First-principles data

PET-OMAD-S (machine-learned potential) run on AlBNP (space group P3m1) finished: V/N = 11 Å3/atom
PET-MAD-S 1.6 (machine-learned potential) run on intermetallic PtPdMg2 (space group C2/m) finished: V/N = 16 Å3/atom
PET-OMAD-S (machine-learned potential) run on intermetallic Na2AgSn (space group P63/mmc) finished: V/N = 26 Å3/atom
PBE+D3 run on barium tin sulfide (BaSnS2) (space group P21/c) finished: V/N = 30 Å3/atom [experimental value: volume = 28.57 Å³/atom (diffraction)]
PET-OMat-S+D3(BJ) (machine-learned potential) run on ordered Mg0.5Zn0.5O (space group R3m) finished: V/N = 12 Å3/atom
PET-MAD-S 1.6 (machine-learned potential) run on HfZrSi2C4 (space group Cm) finished: V/N = 13 Å3/atom
DFT (PBEsol) run on ordered In0.5Ga0.5P (space group R-3m) finished: V/N = 18 Å3/atom
DFT (PBE) run on CdZnO2 (space group P3m1) finished: V/N = 15 Å3/atom
PBE+D4 run on wurtzite InP (space group P63mc) finished: V/N = 26 Å3/atom [experimental value: InP (F-43m): volume = 25.41 Å³/atom (diffraction)]
DFT (PBEsol) run on B2 PtAl (space group Pm-3m) finished: V/N = 14 Å3/atom
DFT (PBEsol) run on C54 TiSi2 finished: V/N = 14 Å3/atom [experimental value: volume = 14.14 Å³/atom (diffraction)]
DFT (PBE) run on MgZnGe4O10 (space group Amm2) finished: V/N = 11 Å3/atom
PET-OMAD-S (machine-learned potential) run on VMoN2 (space group P-6m2) finished: V/N = 9 Å3/atom
MACE-MPA-0 (machine-learned potential) run on Ga4Al4Si3GeO20 (space group P1) finished: V/N = 12 Å3/atom
DFT (LDA) run on MnNiCl2I2 (space group Cm) finished: V/N = 24 Å3/atom
DFT (PBEsol) run on In3GaSb2N2 (space group Pm) finished: V/N = 22 Å3/atom